crystal	symmetry	system	theory	computed smallest direct gap [eV]	observed
chalcopyrite MgSiAs₂	#122	(110) facet, 6.3 Å slab	HSEsol	0.968	bulk MgSiAs2 (I-42d): band gap 1.83 eV